First-principles data

Calculations on PbHgS2 (space group R-3m, rhombohedral) (6 GPa) with DFT (LDA) yield a lattice parameter along the a axis of 3.920 angstrom, a lattice parameter c of 18.66 angstrom, a mass per unit volume of 9.471 g cm⁻³, a nearest-neighbor distance averaged over all atoms of 2.710 angstrom, a minimum first-shell distance around Pb of 2.823 angstrom and a maximum first-shell bond length around lead of 2.823 angstrom.

As measured, GaN (P63mc) has a volume of 11.52 Å³/atom (diffraction). Calculations on wurtzite GaN (space group P6_3mc, hexagonal) with GFN1-xTB (tight binding) yield a V/N of 13 Å^3/atom.

Calculations on BiSbSe2Te (space group R3m, rhombohedral) with PBE+D3(BJ) yield a minimum optical phonon frequency ω_min at the Γ point (imaginary modes negative) of 46.64 cm^-1.

With DFT (PBEsol), we obtain for BaTiO3 (space group Amm2) (-1% biaxial strain in the (100) plane) an energy difference ΔE with respect to the unstrained lattice of 1.721 meV atom⁻¹ and an average in-plane stress (σ_xx + σ_yy)/2 (tensile > 0) of -1.986 GPa.

With PBE+D3, we obtain for InGa2SbAs2 (space group P3m1, trigonal) (remark: doubtful) a density of states within about 0.2 eV of the Fermi energy of 0.032 states/eV per atom.

Experimentally, unstrained MnZn3 (α) has an ordered moment of 2.5 μB (for Mn, neutron diffraction). With DFT (LDA), we obtain for MnZn3 (space group P4/mmm, tetragonal) ((001) in-plane biaxial strain of +1.6%) a density of states within about 0.4 eV of the Fermi energy of 0.384 states/eV per atom, a maximum atom-resolved spin moment of 2.984 μB, an energy difference ΔE with respect to the unstrained lattice of 2.879 meV atom⁻¹ and an average in-plane stress (σ_xx + σ_yy)/2 (tensile > 0) of 2.162 GPa.

Calculations on Sc3In2N5 (space group C2/m, monoclinic) with DFT (PBE) (remark: without LO-TO splitting) yield a highest optical phonon frequency at Γ of 522 cm^-1.

As measured, unstrained SrSnO3 (Pnma) has a band gap of 4.0 eV (approximate value). Calculations on cubic SrSnO3 (space group Pm-3m, cubic) (in the BaSnO3 lattice) with HSE06@PBE yield a calculated bandgap of 2.9 eV.

With DFT (LDA), we obtain for Pb2HfSnO6 (space group P4mm, tetragonal) (remark: doubtful: it includes the strain energy of another functional's geometry) an enthalpy of formation of -2.3 eV per atom.

With BLYP, we obtain for CuSe (space group P4_2/mmc, tetragonal) a density of states within about 0.2 eV of the Fermi energy of 0.344 states/eV per atom and an average v_F of 7.466 10⁵ m/s.

Calculations on Pd4Ga3Si (space group R3, rhombohedral) with PET-MAD-S 1.6 (machine-learned potential) yield a G_H of 48.67 GPa, an E_VRH of 130.8 GPa, a single-crystal elastic constant C11 of 196.8 GPa, a single-crystal elastic constant C12 of 106.4 GPa, a single-crystal elastic constant C13 of 106.3 GPa and a single-crystal elastic constant C33 of 222.4 GPa.

Experiment gives GeS (orthorhombic, Pnma) a formation enthalpy of -69 kJ/mol. Calculations on cubic GeS (space group Fm-3m, cubic) with DFT (PBEsol) yield an enthalpy of formation of -0.3 eV per atom.

With DFT (PBE), we obtain for AgCuNiAl (space group F-43m) a density of states within about 0.2 eV of the Fermi energy of 0.428 states/eV per atom and an average v_F of 8.019 10⁵ m/s.

In experiments on Fe2As (P4/nmm), the volume is 13.10 Å³/atom (diffraction). Calculations on Fe2As (space group P4/nmm) with PET-OMat-S (machine-learned potential) yield a V/N of 13 Å^3/atom.

Calculations on GeSc2SeTe3 (space group Imm2, orthorhombic) (+1.5% [010] uniaxial strain) with PET-OMAD-S+D3(BJ) (machine-learned potential) yield an energy difference ΔE with respect to the unstrained lattice of 2.755 meV atom⁻¹ and a uniaxial stress σ (positive in tension) of 2.236 GPa.

With DFT (PBEsol), we obtain for IrAgCu4 (space group Pm, monoclinic) an enthalpy of formation of 0.1 eV per atom.

Calculations on MoSeTe (space group Imm2, orthorhombic) (Imm2 ordered phase, 65% dissimilar pairs) with rev-vdW-DF2 yield a mass per unit volume of 7.282 g cm⁻³, a nearest-neighbor distance averaged over all atoms of 2.603 angstrom, a lattice parameter along the a axis of 3.419 angstrom, a unit cell dimension b of 27.38 angstrom and a lattice parameter c of 5.896 angstrom.

With DFT (PBEsol), we obtain for Mn6CuAlC2 (space group P4/mmm, tetragonal) a lattice parameter along the a axis of 3.764 angstrom, a lattice parameter c of 7.557 angstrom, a mass per unit volume of 6.890 g cm⁻³ and a nearest-neighbor distance averaged over all atoms of 2.037 angstrom.

Calculations on WNbO4 (space group Cmmm, orthorhombic) (ε = -1.5% along [010], all other strain components zero) with DFT (PBEsol) yield a density of states within about 0.2 eV of the Fermi energy of 0.470 states/eV per atom, an energy difference ΔE with respect to the unstrained lattice of 5.213 meV atom⁻¹ and a uniaxial stress σ (positive in tension) of -9.677 GPa.

Experimentally, CaTiO3 (perovskite, Pnma) has a band gap of 3.49 eV (commercial sample). With DFT (PBE), we obtain for CaTiO3 (space group R3m) a calculated bandgap of 2.4 eV.

Calculations on Fe3Co2Pd2 (space group R3m) with DFT (LDA) yield a magnetic moment of 1.6 μB/atom.

Calculations on Ag3Cu2In (space group P-6m2, hexagonal) (+3% equibiaxial strain in (0001), other strain components zero) with PET-OMat-S (machine-learned potential) yield an energy difference ΔE with respect to the unstrained lattice of 15.68 meV atom⁻¹ and an average in-plane stress (σ_xx + σ_yy)/2 (tensile > 0) of 4.458 GPa.

Calculations on YSc2N3 (space group P-3m1, trigonal) (+0.8% [1-100] uniaxial strain) with PET-OMAD-S+D3(BJ) (machine-learned potential) (remark: without LO-TO splitting) yield a highest optical phonon frequency at Γ of 646 cm^-1.

Calculations on ZrPtGe2 (space group Pmn2_1, orthorhombic) (+4.5% [010]/[100] shear strain) with PBEsol+SOC yield a density of states within about 0.2 eV of the Fermi energy of 0.413 states/eV per atom.